{"compound": "Pb2AlNbO6", "space_group": "Fm-3m", "method": "PET-OMat-S (machine-learned potential)", "volume [Å³ per atom]": 12}
{"compound": "KCrO2 (potassium chromite)", "space_group": "Cmcm", "experimental value": "KCrO2 (R-3m): volume 11.97 Å³/atom (diffraction)", "method": "HSE", "volume [Å³ per atom]": 12}
{"compound": "Ag2HgSiSe3Te", "space_group": "Cm", "system": "+0.75% biaxial strain in the (001) plane", "method": "r²SCAN", "volume [Å³ per atom]": 27}
{"compound": "vacancy-ordered double perovskite cesium hexabromozirconate", "method": "r2SCANh", "volume [Å³ per atom]": 36}
{"compound": "Mg4RhPd intermetallic", "space_group": "P4/mmm", "method": "HSE", "volume [Å³ per atom]": 17}
{"compound": "ordered Sn0.2Ge0.8", "space_group": "R3m", "system": "-0.8% [0001] uniaxial strain", "method": "GGA-PBEsol", "volume [Å³ per atom]": 25}
{"compound": "ZrRhAl5 intermetallic", "space_group": "P4/mmm", "method": "HSE", "volume [Å³ per atom]": 17}
{"compound": "AuLi2PSe4", "space_group": "I-42m", "method": "PBEsol+D4", "volume [Å³ per atom]": 22}
{"compound": "NiGe2", "space_group": "Pnnm", "method": "DFT-LDA", "volume [Å³ per atom]": 15}
{"compound": "tungsten cadmium indium fluoride (WCdInF6)", "space_group": "P312", "method": "GGA-PBEsol", "remark": "doubtful: two programs disagree under PBEsol", "volume [Å³ per atom]": 21}
{"compound": "TiIrPdCu intermetallic", "space_group": "F-43m", "method": "vdW-DF2", "volume [Å³ per atom]": 15}
{"compound": "TaW2Mo5 intermetallic", "space_group": "I4/mmm", "method": "r²SCAN", "volume [Å³ per atom]": 16}
{"compound": "Ca2PdPt", "space_group": "Fm-3m", "method": "PET-OMat-S (machine-learned potential)", "volume [Å³ per atom]": 22}
{"compound": "ordered Sn0.75Ge0.25Se2", "space_group": "P2/m", "method": "r2SCAN+rVV10", "volume [Å³ per atom]": 26}
{"compound": "Si7C", "space_group": "I-42m", "system": "at p = 10 GPa", "method": "MEAM (force field)", "volume [Å³ per atom]": 16}
{"compound": "In4GeSb2S", "space_group": "I-42m", "method": "CAM-B3LYP", "volume [Å³ per atom]": 31}
{"compound": "ThSi2-type yttrium disilicide", "space_group": "I41/amd", "system": "+1.5% [100] uniaxial strain", "experimental value": "unstrained YSi2 (P6/mmm): volume 17.53 Å³/atom (diffraction)", "method": "HISS", "volume [Å³ per atom]": 19}
{"compound": "calcium bismuth hafnium oxide (CaBi2HfO6)", "space_group": "R3", "method": "HSE", "volume [Å³ per atom]": 15}
{"compound": "TaWSSe3", "space_group": "P3m1", "method": "r2SCAN+D3(BJ)", "volume [Å³ per atom]": 21}
{"compound": "full-Heusler Co2MnGa", "system": "+4.5% [111] uniaxial strain", "method": "MS-PBEl", "volume [Å³ per atom]": 12}
{"compound": "BaBi2B2O7", "space_group": "R32", "method": "SevenNet-l3i5+D3(BJ) (machine-learned potential)", "volume [Å³ per atom]": 15}
{"compound": "LuCuSn intermetallic", "space_group": "P63/mmc", "method": "HSE", "volume [Å³ per atom]": 21}
{"compound": "Na3TeF", "space_group": "Pm-3m", "system": "+2.4% [111] uniaxial strain", "method": "PET-OMAD-S (machine-learned potential)", "volume [Å³ per atom]": 21}
{"compound": "Nb2W2CN3", "space_group": "P3m1", "method": "GGA-PBEsol", "volume [Å³ per atom]": 10}